First-principles data

With HSE06 with spin-orbit coupling, we obtain for K2NiP2 in Cmcm a difference between the direct and fundamental band gaps (HSE06+SOC) of 0.02 eV and a spin–orbit lowering of the HSE06 gap Eg of 0.00 eV.

With DFT (r2SCAN), we obtain for BeO4ScY in Pnma (gap: HSE06, wavelength: 589, thickness: 500) a calculated Kane energy at the minimum direct band gap of 0.09 eV.

Calculations on NaO2V in I4_1/a with r2SCAN+U yield a magnetic moment of 0.00 μ_B/atom.

Calculations on antiperovskite Fe3NPd (transition: Curie) with PBE force theorem yield a paramagnetic Curie temperature θp (force theorem) of 1308 K, a force-theorem magnon bandwidth of 351 meV and a magnon stiffness calculated with the force theorem of 175 meV Å².

Calculations on Na5Te3 in I4/m with HSE06 with spin-orbit coupling yield an Eg (HSE06+SOC) of 0.13 eV, a VBM spin splitting (HSE06) of 0.000 meV, an αR (VBM, HSE06) of 0.00 eV Å, a HSE06 spin splitting at the conduction band minimum of 0.000 meV, a Rashba parameter at the conduction band minimum (HSE06) of 0.00 eV Å and a valley splitting at the valence band maximum (HSE06) of 0.000 meV.

With DFT (r2SCAN), we obtain for LaLuF6 in Pmc21 a D_calc of 6.73 g cm⁻³, an E_compound − E_competing phases of 38 meV per atom and an atomization energy per atom of 6.10 eV/atom.

With DFT (r2SCAN), we obtain for AlNTi2 in P6_3/mmc a D_calc of 4.35 g cm⁻³, an E_compound − E_competing phases of -41 meV per atom, an atomization energy per atom of 5.73 eV/atom and an electronic DOS g(EF) of 0.46 per eV per atom. Experimentally, it has a density of 4.29 g/cm³ (H phase, from X-ray lattice parameters).

Calculations on AgCoF3 in R-3 (start: HSE06) with spin-polarised G0W0@HSE06 yield an E(lowest unoccupied d) − E_CBM (G₀W₀/HSE06) of 2.70 eV.

Calculations on Al2Pt3Sc3Si in P-62m with DFT (r2SCAN) yield a D_calc of 8.78 g cm⁻³, an E_compound − E_competing phases of 193 meV per atom, an atomization energy per atom of 5.61 eV/atom and an electronic DOS g(EF) of 0.46 per eV per atom.

Calculations on UO2Cl2 in Pnma with r2SCAN+rVV10 yield a cell volume per atom of 20.7 Å³ per atom. In the lab, UO2Cl2 (Pnma) shows a volume of 20.99 Å³/atom (diffraction).

With r2SCAN+U, we obtain for bismuth nickelate in R3c a maximum magnetic moment on an individual atom of 1.42 μ_B, a μ_0M_s of 0.20 T and a magnitude of the spin polarization at the Fermi level of 100 %. Experiment gives BiNiO3 (P-1) an ordered moment of 1.76 μB (for Ni, 5 K, neutron powder diffraction).

Calculations on lithium osmate in Pnna with DFT (r2SCAN) yield a D_calc of 7.68 g cm⁻³, an E_compound − E_competing phases of 20 meV per atom and an atomization energy per atom of 5.14 eV/atom.

Calculations on GdAu2 in Fddd with DFT (r2SCAN) yield a maximum magnetic moment on an individual atom of 7.10 μ_B, a μ_0M_s of 0.00 T, a magnitude of the spin polarization at the Fermi level of 0.0 % and an energy advantage of parallel spin alignment over the best alternative arrangement of -4 meV per magnetic atom.

With r2SCAN+U, we obtain for dicalcium ferrite in C2/c a magnetic moment of 0.00 μ_B/atom.

With DFT (r2SCAN), we obtain for CoMn in Pm-3m a magnetic moment of 2.70 μ_B/atom.

Calculations on hafnium molybdate in P-3m1 with r2SCAN+D4 yield a calculated smallest direct gap of 3.85 eV.